1. PaB₁₂ [No. 194]: Meep, on r²SCAN wire-grid extinction ratio at 365 nm 23.4 dB, wire-grid transmittance at 365 nm 66 %
2. SiSF8 [R3]: HSE calculated least direct gap 7.17 eV
3. SrBi₂Ta₂O₉ [No. 139]: HSE calculated band gap 3.50 eV [measured: SrBi2Ta2O9 (Cmc21): band gap 3.94 eV (photoconductivity)]
4. Na₂NiHfO₄ [No. 15]: r²SCAN+U shear modulus 73 GPa, Young's modulus 180 GPa
5. CuInS₂ [No. 10]: r²SCAN net magnetic moment 0.00 μB per atom
6. Bi₈Fe₅Cr₃O₂₄ [No. 1]: r²SCAN+U density 8.50 g/cm³, energy above competing phases 22 meV/atom
7. W4B4Se11S [P-3m1]: an optimally tuned hybrid with spin-orbit coupling calculated band gap 1.66 eV
8. HfTi3O8 [P-1]: HSE calculated least direct gap 4.18 eV, calculated band gap with spin-orbit coupling 4.06 eV
9. Li₃Mn₃Ge₂ [No. 115]: r²SCAN shear modulus 45 GPa, Young's modulus 109 GPa
10. LiAl₃ [No. 166], spin-orbit: if heavy: r²SCAN with the coupling to phonons Sommerfeld coefficient γ in r2SCAN, with any correction for spin-orbit coupling 5.23 mJ/(mol K²)
11. Cs₂Pt [No. 194], non-spin-polarized: r²SCAN+rVV10 formation energy -0.09 eV per atom
12. BeGaNS [No. 156]: r²SCAN shear modulus 89 GPa, Young's modulus 220 GPa
13. InGaAlSb₃ [No. 44]: r²SCAN+rVV10 volume 30.7 Å³ per atom
14. ZrNbTe [P4/nmm]: r²SCAN+D4 exfoliation energy 21.4 meV/Å²
15. BaPtSi₂P [No. 107]: GGA-PBEsol density 7.37 g/cm³, energy above competing phases 28 meV/atom, states at Fermi level 0.23 per eV per atom
16. TiN₂ [No. 187]: TASK calculated band gap 0.00 eV
17. defect chalcopyrite HgGa₂Se₄ [No. 82]: r²SCAN electronic permittivity by r2SCAN 7.60
18. MgSi9C9 [P3m1]: GGA-PBEsol calculated band gap 0.98 eV
19. NiWO4 [P2/c]: r²SCAN+U largest atomic moment 1.70 μB, magnetisation 0.00 T, lead of parallel spins over the best other order -8 meV per magnetic atom [measured: ordered moment 2.25 μB (for Ni, by neutron diffraction, on a single crystal)]
20. MgZn₃ [No. 221]: GGA-PBEsol volume 15.5 Å³ per atom
21. FeRuP8 [P-1]: r²SCAN density 4.51 g/cm³, cohesive energy 4.20 eV/atom
22. Zn₄Ga₅Al₃O₁₆ [No. 160]: a photodiode's simulation (drift-diffusion, with HSE06's gap and AMSET on r²SCAN's bands) photodiode bandwidth 26.19 GHz, bandwidth-efficiency product 26.19 GHz, saturation current density 3495.7 A/cm², quantum efficiency at 213 nm 100 %
23. YSc₆Se₈ [No. 186]: r²SCAN mean ε2 of the transitions between bands from 800 to 2500 nm 20.0, mean absorption of a small sphere in water from 700 to 1350 nm 16.9 μm² per μm³, mean absorption of a small sphere in water from 400 to 700 nm 16.1 μm² per μm³
24. Al₃Ti₄Ta₂NbO₂₀ [No. 30]: r²SCAN net magnetic moment 0.00 μB per atom
25. Ti₄C₂N [No. 65]: r²SCAN formation energy -1.22 eV per atom
26. NaLuMg6S8 [Immm]: r²SCAN lattice thermal conductivity along a at 300 K by the Boltzmann equation in r2SCAN 4.65 W/(m K), lattice thermal conductivity along b at 300 K by the Boltzmann equation in r2SCAN 4.56 W/(m K), lattice thermal conductivity along c at 300 K by the Boltzmann equation in r2SCAN 4.24 W/(m K), free path beyond which half of the heat is carried at 300 K by the Boltzmann equation in r2SCAN 24.8 nm, mean lattice thermal conductivity with one isotope of each element at 300 K by the Boltzmann equation in r2SCAN 4.54 W/(m K), share of the heat-carrying phonons' scattering that is by four-phonon collisions at 300 K by the Boltzmann equation in r2SCAN 11.8 %
27. Bi2InO6 [P42/mnm]: r²SCAN bulk modulus 154 GPa
28. ζ-Fe2N-type V₂C (221): r²SCAN work function 3.21 eV
29. CdZnSbAs (111) [No. 14]: r²SCAN surface energy 0.46 J/m²
30. Mg3Sb2 [I-42d], temperature: 300: Boltzmann equation in r²SCAN mean lattice thermal conductivity at 300 K by the Boltzmann equation in r2SCAN 4.20 W/(m K), lattice thermal conductivity in its worst direction at 300 K by the Boltzmann equation in r2SCAN 3.80 W/(m K), ratio of the best direction's lattice thermal conductivity to the worst's at 300 K by the Boltzmann equation in r2SCAN 1.16, mean width of the phonons, as a share of their frequency, at 300 K by the Boltzmann equation in r2SCAN 1.39 %, share of the lattice thermal conductivity that is tunnelling between modes at 300 K by the Boltzmann equation in r2SCAN 3.34 % [measured: Mg3Sb2 (P-3m1): thermal conductivity 2.08 W/(m K) (295 K)]
31. CaZrSe₂ [No. 166]: r²SCAN volume 22.6 Å³ per atom
32. BiSb₃Te₆ [No. 166]: r²SCAN+rVV10 with the gap of HSE06, with independent particles film's extinction coefficient k at 193 nm 1.16, film's refractive index n at 193 nm 1.25